PBE predicts that a film with its surfaces parallel to the (001) planes of tantalum disilicide (thickness ~9 Å, Hf replacing the outermost Ta atoms) has a mean distance to the closest neighbouring atom of 2.603 Å, a thickness d from the bottommost to the topmost atom of 6.780 Å and a nearest-neighbor distance between a substituted site and the rest of the film of 2.680 Å.
SevenNet-l3i5 (machine-learned potential) gives the Si_Al defect (site 2 of 2) in D022 vanadium trialuminide (No. 139) (1 in every 27 substituted) a ΔE_sub of -0.12 eV.
r2SCAN predicts that a neutral Ge vacancy (site 1 of 2) in SnGe2N4 (P21/m) (28-atom cell) has a total spin moment m_s of the cell of 4 μ_B and a maximum spin magnetic moment on a single atom of 0.658 μ_B.
AM05 predicts that cubic Hg₄S₃Se (No. 215) has a calculated VBM–CBM gap of 0.00 eV.
PBE+D3(BJ) gives Sn3GeSi2 (Imm2) (remark: doubtful: it includes the strain energy of another functional's geometry) an E_form of 0.14 eV per atom.
PBEsol predicts that the Alᵢ⁰ defect in trigonal gallium aluminum arsenide Ga₅AlAs₆ (No. 156) (36-atom cell, μ_i = μ_i(pure element)) (remark: doubtful) has a defect formation enthalpy ΔH_f of 2.25 eV.
PBEsol gives FeSi-type ruthenium monosilicide a calculated lowest direct bandgap of 0.313 eV. In experiments on it, the band gap is 0.31 eV (activated resistivity).
PET-MAD-S 1.6 (machine-learned potential) gives the (112̄0) surface plane of trigonal cobalt disilicide (No. 164) (thickness t = 7.0 Å) a surface energy per unit area of 1.45 J m⁻².